Simulation summary

LAK run on Rb2RuBr6 [Fm-3m] finished: net magnetic moment μ = 0.22 Bohr magnetons per atom
HSE06 run on Ti5Pd3 [P4/mmm] (remark: doubtful: it includes the strain energy of another functional's geometry) finished: formation energy = -0.52 eV/atom
PBEsol run on Cs2OsO2F4 [C2/m], +1.2% axial strain in the [001] direction (remark: without LO-TO splitting) finished: highest phonon wavenumber at q = 0 (without LO–TO splitting) = 927 cm-1
r²SCAN run on Cs3RbLi2P2 [Pm], -1.5% axial strain in the [100] direction finished: volume = 34.5 Å^3/atom
rVV10 run on ordered ReSe1.5Te0.5 [P-6m2] finished: volume = 22.8 Å^3/atom
TM run on Sn2PbGeSe2Te2 [Pm] (remark: doubtful: it includes the strain energy of another functional's geometry) finished: E_mix (ref. SnGeSeTe and SnPbSeTe, both P21/m) = 3.736 meV per atom
r²SCAN run on Li2PtH6 [Fm-3m], +2.4% biaxial strain parallel to (001) finished: energy difference ΔE with respect to the unstrained lattice = 2.003 meV per atom, ⟨σ∥⟩ (tension positive) = 1.548 GPa
r²SCAN run on AlB2-type YB2 finished: e-ph resistivity at 300 K (I ∥ ab) = 14.02 μΩ·cm, c-axis resistivity due to electron-phonon scattering at 300 K = 15.45 μΩ·cm, electron-phonon coupling constant λ = 0.410, electron mean free path λ (300 K) = 9.742 nm; vs lab value: resistivity 39 μΩ cm (AlB2 type, single crystal, in the basal plane), resistivity 39 μΩ cm (300 K)
PBEsol run on MnGaO3 [P63/mmc] finished: D(E) averaged from about 0.2 eV below to about 0.2 eV above EF = 0.252 states/eV per atom, degree of spin polarisation around EF = 100 %, maximum atom-resolved spin moment = 3.580 μ_B
PBEsol+U run on SrMg2Si2O7 [Imm2] finished: average electron effective mass = 0.40 m0
rigid-ion Morse (force field) run on MgSc2GeO6 [P-3m1], +1.6% biaxial strain in (0001), no Poisson relaxation (remark: without LO-TO splitting) finished: highest phonon wavenumber at q = 0 (without LO–TO splitting) = 900 cm-1
HSE06 run on Na2AcBiSe4 [P2/m] (remark: without LO-TO splitting) finished: highest phonon wavenumber at q = 0 (without LO–TO splitting) = 168 cm-1
r2SCAN+D3(BJ) run on AlTe [P6_3/mmc] finished: volume = 24.7 Å^3/atom
HSE06 run on B4PBiSb2 [R3m] finished: volume = 16.8 Å^3/atom
LDA+U run on AgCuAl2O4 [P-6m2], -1.2% biaxial strain parallel to (0001) finished: energy difference ΔE with respect to the unstrained lattice = 3.608 meV per atom, ⟨σ∥⟩ (tension positive) = -4.884 GPa
LDA run on AgCd2InO4 [I-42m] finished: formation energy = -1.23 eV/atom